Formula & Symmetry & Case & Method & net magnetization [μB per atom] & experimental value \\
\hline
Mg₂MnO₆Os & P2₁/c & - & PBE+U & 0.00 & - \\
MnS & I-4m2 & - & LDA & 0.00 & - \\
MnCoP & Pnma & -1.5% biaxial strain in the (100) plane, other dimensions held & PBEsol & 0.94 & unstrained MnCoP (Pnma): saturation moment per atom 1.01 μB (powder, magnetization) \\
Mn2ZnTe3 & P-3m1 & -1% uniaxial strain along [0001] & r2SCAN & 1.52 & - \\
Mn₂PbSb & P6̄m2 & (0001) in-plane biaxial strain of +1% & PBEsol & 1.65 & - \\
AlAsCr₂ & P2₁ & (100) in-plane biaxial strain of +1.5% & rSCAN & 0.85 & - \\
GeO₆OsSr₂ & Fm3̄m & - & r2SCAN & 0.20 & - \\
Co₃MnPbSn₃ & R3 & - & r2SCAN & 0.73 & - \\
Cs₃F₈V & P6₃mc & - & r2SCAN & 0.00 & - \\
α-Sr2VO4 & I4/mmm & - & PBE & 0.12 & - \\
FeSi & P6/mmm & - & LDA & 0.55 & FeSi (phase not stated): saturation moment per atom 0.1 μB (5 K, disordered alloy, per Fe atom, magnetisation measurements) \\
MnNi & Amm2 & - & r2SCAN & 0.00 & - \\
HfS₂Se₂V & - & 2D slab & PW91 & 0.18 & - \\
FeO₂Se₂Ta & P2/m & - & AM05 & 0.00 & - \\
Mn₂O₁₀SbSr₅ & I4/mmm & - & r2SCAN & 0.39 & - \\
HgO₄SbV & P4₃22 & - & PBE+U & 0.00 & - \\
WTiV2O8 & Pm & - & PBE & 0.27 & - \\
Ru₃Si₃VZr₂ & Amm2 & (001) in-plane biaxial strain of +2.4% & PBEsol & 0.12 & - \\
AgAs₂CuEu₂ & P6̄m2 & using the Eu₂AgCuP₂ cell parameters & PBE & 2.34 & - \\
AgMnO₄Rh & Imma & - & PBE+U & 0.43 & - \\
V6Co16GeSi6 & Fm-3m & - & PBE & 0.00 & - \\
LaMnSi2 & Cmcm & -3% biaxial strain in the (100) plane, other dimensions held & SCAN & 0.49 & LaMnSi2 (Cmcm): net moment 0.45 μB/atom (extrapolated to infinite field, at 4.2 K, by magnetic measurements, on a polycrystal) \\
Ca2Mn7F18 & P-1 & - & r2SCAN & 0.18 & - \\
ScSn₆V₆ & P6/mmm & - & PBE & 0.00 & - \\
RbMgNiF6 & Imma & - & r2SCAN & 0.00 & - \\
CdMnTe₂ & Cm & shear strain of +1.5% between the [100] and [010] directions & PBEsol & 0.00 & - \\
Co₂Fe & P6̄m2 & at a pressure of 12 GPa & LDA & 0.47 & - \\
Fe₇W & Im3̄m & shear strain of +2.25% between the [110] and [001] directions & LDA & 1.68 & - \\
ZrTaCo6Al4 & Pmm2 & - & rev-vdW-DF2 & 0.22 & - \\
CaMnO2 & I41/amd & - & LDA & 0.00 & - \\
Fe₂NiRu & P4/mmm & - & SCAN & 1.76 & - \\
α-Co & - & - & PBEsol & 1.62 & saturation moment per atom 1.72 μB (single crystal, Magnetization curves down to 2.4 K) \\